Computed values

DFT (r2SCAN) predicts that Au$_3$Cu$_2$La$_2$ in #12 (under 1 GPa) has a unit-cell edge length a of 10.15 Å, a lattice parameter b of 4.167 Å, a c-axis length of 7.315 Å, a volumetric mass density of 11.43 g cm⁻³, an avg. NN distance r$_{NN}$ of 2.784 Å and a minimum distance from Cu to its nearest neighbors of 2.712 Å.
DFT (LDA) gives CoTa in #123 (remark: not the ground state) a magnetic moment per atom of 0.11 μB/atom.
GW (G₀W₀@PBE) predicts that Bi$_4$Sc$_2$Ba$_3$ in #12 (under biaxial strain of -0.75% in the (100) plane) has a computed band gap of 1.07 eV.
Experiment gives C2F6Hg2O6S2 (P-1) at ambient pressure a volume of 15.53 Å³/atom (diffraction). DFT (LDA) predicts that C$_2$F$_6$Hg$_2$O$_6$S$_2$ in #2 (under 6 GPa) has a V/N of 11.4 Å³/atom.
When unstrained AuTi (Pm-3m) is measured, the volume is 17.23 Å³/atom (diffraction). PET-OMat-S (machine-learned potential) gives alpha-AuTi (under biaxial strain of -1% in the (001) plane) a V/N of 17.0 Å³/atom.
DFT (r2SCAN) predicts that Ti2Ag5 in R-3m has a D(E) averaged from about 0.2 eV below to about 0.2 eV above E$_F$ of 0.546 states/eV per atom.
hybrid DFT (HSE06) gives CoIrLaO$_6$ in #149 (under 4 GPa) (remark: doubtful) a computed band gap of 0.99 eV.
HSE06+D3 predicts that C$_{14}$H$_{14}$Cl$_2$ZnN$_2$O in #2 (lattice parameters set to C$_{14}$H$_{14}$Cl$_2$HgN$_2$O values) (remark: doubtful) has a directionally averaged hole effective mass (harmonic mean) of 2.459 m0.